Computed values

1. delafossite CuInO2: DFT-PBE lattice parameter along the a axis 3.360 Å, lattice parameter c 17.52 Å, volumetric mass density 6.117 g/cm³, average nearest-neighbor distance 1.942 Å, d_min(In–first shell) 2.215 Å, longest center-to-vertex distance in the In coordination polyhedron 2.215 Å; vs experiment: a = 3.29, c = 17.39 Å (3-layer polytype, powder)
2. Fe3Co [Cmmm, orthorhombic], +1.5% uniaxial strain along [010]: MEAM (force field) mean atomic volume 11.6 Å3/atom